DFT results

We ran r2SCAN meta-GGA on ZnSiO$_3$ (zinc metasilicate) [Cm, no. 8] and found that its calculated bandgap energy is 1.66 eV. We ran HSE06@PBE on Al$_3$As$_2$Ga$_3$P$_4$ [Cm, no. 8] and found that its calculated bandgap energy is 2.05 eV. When CdPbSc$_4$(11-20) surface [P-6m2, no. 187] (10.0 Å thick film) is calculated with GGA-PBE, the calculated bandgap energy is 0.00 eV. We ran HSE06@PBE on Al4PAs3 [I-42m] and found that its calculated bandgap energy is 2.01 eV. We ran PBE+D3(BJ) on a sheet of BiSbSeTe2 [C2/m] (2 layers) and found that its calculated bandgap energy is 0.46 eV. When NaCl-type strontium sulphide is calculated with GGA-PBEsol, the calculated bandgap energy is 2.39 eV. As measured, SrS (Fm-3m) has a band gap of 4.1 eV. When Ge$_3$Se$_2$SnTe$_2$ [Pm, no. 6] is calculated with HSE06 hybrid DFT, the calculated bandgap energy is 0.66 eV. We ran GGA-PBE on C$_{10}$Si$_8$SnTi [Pm, no. 6] and found that its calculated bandgap energy is 1.32 eV.